## Cu3NO3Se (space group R3c)
DFT (PBEsol) results
density: 5.430 g/cm³
mean nearest-neighbor separation: 1.783 Å
a-axis lattice constant: 7.962 Å
c: 11.08 Å

## Tb3ZrAs4 (space group Cmmm)
hybrid DFT (HSE06) results
magnetic moment per atom: 2.3 μB per atom

## Ni3In2Bi (space group P6/mmm)
DFT (PBEsol) results
cell volume per atom: 17 A^3/atom

## CV2 (space group P-3m1), +2.4% [0001] uniaxial strain
rMS-RPBEl results
density of states within about 0.2 eV of the Fermi energy: 0.400 states/eV per atom
mean magnitude of the group velocity on the Fermi surface: 2.310 10⁵ m/s

## MoSn2S2Se4 (space group P3m1), at 1.5 GPa
r2SCAN+rVV10 results
volumetric change: -3.990 %

## YFeB (space group P4/nmm)
MS1 results
magnetic moment per atom: 0.5 μB per atom

## Sr3TeS6 (space group C2/m)
hybrid DFT (HSE06) results
cell volume per atom: 27 A^3/atom

## Si2H7NS (space group Cc)
r2SCAN+rVV10 results
average distance from the Si site to its 2 nearest neighbors: 1.485 Å

## LaMoN3 (space group P21/m), biaxial ε_∥ = +1%, (001) plane
hybrid DFT (HSE06) results
calculated direct band gap: 2.414 eV

## CrV3P4 (space group Pm), biaxial ε_∥ = -1%, (001) plane
PET-MAD-S 1.6 (machine-learned potential) results
strain energy per atom: 2.460 meV atom⁻¹
direction-averaged in-plane stress σ_ip (positive for tension): -3.108 GPa

## Cs2InCl5 (space group P4/mmm)
r2SCAN+D3(BJ) results
CBM effective mass: 0.68 m_0

## Zr3O (space group P6322), at 10 gigapascals
DFT (PBEsol) results
cell volume per atom: 16 A^3/atom
experimental value: Zr3O (R-3c) at ambient pressure: volume 17.83 Å³/atom (diffraction)

## In4GaN4As (space group I-4m2)
rev-vdW-DF2 results
density of states within about 0.2 eV of the Fermi energy: 0.138 states/eV per atom

## CrGa (space group Pm-3m)
DFT (PBEsol) results
density of states within about 0.4 eV of the Fermi energy: 0.929 states/eV per atom
largest local spin magnetic moment μ_spin: 2.598 μB

## Hf4NiGaN2 (space group P-6m2)
PET-OMat-S (machine-learned potential) results
shear modulus (VRH average): 85.49 GPa
Hill-averaged Young's modulus: 218.3 GPa
C11: 271.2 GPa
C12: 105.2 GPa
C13: 112.6 GPa
C33: 264.3 GPa

## Ge4Sn3Se2Te5 (space group R3m)
PET-OMat-S (machine-learned potential) results
formation energy from the elements: -0.2 eV per atom

## Mg2Pt4B (space group Cmmm), -3% biaxial strain in the (001) plane
HSE03 results
calculated energy gap: 0.0 eV

## Ti2BN (space group Cmcm), +3% [010] uniaxial strain
AM05 results
density of states within about 0.2 eV of the Fermi energy: 0.378 states/eV per atom

## Al3Mo5 (space group Imm2)
DFT (PBEsol) results
cell volume per atom: 15 A^3/atom

## Hf5Se9Te (space group P3m1), biaxial ε_∥ = -1%, (0001) plane
TM results
density of states within about 0.4 eV of the Fermi energy: 0.156 states/eV per atom

## Fe3Pt2Ni (space group P3m1)
SevenNet-l3i5 (machine-learned potential) results
remark: without LO-TO splitting
highest-frequency Γ mode without LO–TO splitting: 400 cm⁻¹

## CaSnSb2O8 (space group C2/m), with the lattice vectors of SrSnSb2O8
DFT (r2SCAN) results
remark: doubtful
directionally averaged hole effective mass (harmonic mean): 2.606 m_0

## MgMn2Hg2Te5 (space group Cm), spins alternating (010) planes
DFT (PBEsol) results
largest local spin magnetic moment μ_spin: 4.104 μB
E − E_FM (FM-initialized reference): -70.76 meV per Mn atom

## MnCo7 (space group Fm-3m), +0.5% biaxial strain in the (110) plane
DFT (PBEsol) results
cell volume per atom: 11 A^3/atom

## Hf5Zn3 (space group P4/mmm)
MACE-MPA-0 (machine-learned potential) results
lowest ω_opt(Γ) (< 0 if imaginary): 52.86 cm⁻¹

## NaFeClBr3 (space group P1), with the lattice vectors of AgFeClBr3
DFT (PBEsol) results
calculated energy gap: 1.1 eV

## SrBaHfVO6 (space group F-43m)
DFT-LDA results
magnetic moment per atom: 0.1 μB per atom

## C2HgN2Se2 (space group C2/m), at 0.5 GPa
TM results
CBM effective mass: 0.69 m_0

## Ga2S2Te (space group R-3m)
TM results
remark: doubtful: it includes the strain energy of another functional's geometry
formation energy from the elements: -0.5 eV per atom

## FeCo2Zn3 (space group Cmmm)
DFT (PBEsol) results
density of states within about 0.2 eV of the Fermi energy: 1.056 states/eV per atom
spin polarization around the Fermi energy: -71.72 %
largest local spin magnetic moment μ_spin: 2.455 μB

## Pt5Ge (space group C2/m)
MS-PBEl results
density of states within about 0.4 eV of the Fermi energy: 0.788 states/eV per atom

## B20 MnSi (space group P213), at 15 gigapascals
v2-sregTM results
density of states within about 0.2 eV of the Fermi energy: 0.500 states/eV per atom
spin polarization around the Fermi energy: -56.44 %
largest local spin magnetic moment μ_spin: 1.026 μB
experimental value: MnSi (B20, P213) at ambient pressure: ordered moment 0.4 μB (for Mn, approximate, low-temperature helical phase)